DFT results

formula, space group, system, functional, result, experiment
sodium gadolinium sulfide (NaGdS2), "R-3m, no. 166", -, r2SCAN+rVV10, modulus of elasticity in shear 33 GPa; Young's modulus of elasticity 82 GPa, -
BiMgCrO5, "P2_1/c, no. 14", -, r2SCAN+rVV10, ρ 5.60 g/cm3; ΔE vs. competing phases 51 meV per atom; crystal binding energy relative to isolated atoms 4.86 eV/atom, -
ScMg15Cu16As16, "Pm, no. 6", ISPIN = 1, r²SCAN, mean atomic volume 16.3 Å³ per atom, -
HfMoO4, "Cmmm, no. 65", -, r²SCAN, ρ 7.77 g/cm3; crystal binding energy relative to isolated atoms 6.72 eV/atom, -
Hf2Zr2O, "C2/m, no. 12", -, r²SCAN, modulus of elasticity in shear 70 GPa; Young's modulus of elasticity 179 GPa, -
Sc5TlGa2, I4/mcm, (213) surface, r2SCAN+rVV10, surface energy 1.52 J/m2, -
hafnium tungstate (HfW2O8), "C2/c, no. 15", -, HSE06, theoretical E_g^dir 5.05 eV, -
HfW4O12, "I4/mmm, no. 139", -, r2SCAN+U, site magnetic moment (max.) 0.41 μ_B; magnetisation μ_0M 0.00 T; energy of the lowest non-ferromagnetic order relative to the ferromagnetic state -33 meV per magnetic atom, -
tetragonal yttrium oxyfluoride, -, -, r²SCAN, mean atomic volume 13.3 Å³ per atom, YOF (R-3m): volume 13.10 Å³/atom (diffraction)
LiLa4AlO8, "Cmmm, no. 65", -, HSE06, theoretical band-gap energy 3.71 eV, -
La5Ir19P12, "P-62m, no. 189", -, r²SCAN, E_form -0.85 eV/atom, -
Gd2HgS4, "I-42d, no. 122", -, HSE06, theoretical E_g^dir 1.99 eV; bandgap calculated with spin–orbit coupling (SOC) 1.98 eV, -